{"compound": "alpha-GeTe", "space_group": "R3m", "method": "PET-OMAD-S (machine-learned potential)", "V/N [Å³ per atom]": 26, "lab value": "GeTe (Fm-3m): volume 27.16 Å³/atom (diffraction)"}
{"compound": "GaP", "method": "HSE06@PBE", "calculated smallest direct gap [eV]": 2.790, "lab value": "smallest direct gap 2.78 eV (zincblende, 300 K)"}
{"compound": "CuSe2", "space_group": "Pnnm", "system": "(100) surface, 12.4 Å film", "method": "DFT (PBEsol)", "average nearest-neighbour interatomic distance [Å]": 2.385, "film thickness (nucleus to nucleus) [Å]": 11.81, "min. internuclear distance [Å]": 2.352}
{"compound": "ScInNb₂S₄Se₄", "space_group": "Cm", "system": "two-dimensional structure, 1 layer", "method": "PBE+D3(BJ)", "average nearest-neighbour interatomic distance [Å]": 2.505, "distance between the outermost atomic planes [Å]": 3.148, "unit-cell edge length a [Å]": 7.009, "cell length b [Å]": 12.94}
{"compound": "TlInS₂-III", "method": "PBE0@PBE", "calculated band-gap energy [eV]": 1.4, "lab value": "TlInS2 (C2/c): band gap 2.2 eV (indirect)"}
{"compound": "GaAs", "system": "B dopant on a Ga site (B(Ga)), 1 in 16", "method": "r2SCAN meta-GGA", "substitutional energy [eV]": 1.6}
{"compound": "WSiC2", "space_group": "P63mc", "system": "(11-20) surface, 7.7 Å film", "method": "DFT (PBEsol)", "surface energy γ [J/m^2]": 2.2}
{"compound": "B2 YCu", "system": "La dopant on an Y site (La(Y)), 12.5% La", "method": "DFT (PBEsol)", "unit-cell edge length a [Å]": 3.442, "average nearest-neighbor distance at the 8-coordinate dopant site [Å]": 3.054, "relative change in volume per atom [%]": 1.622}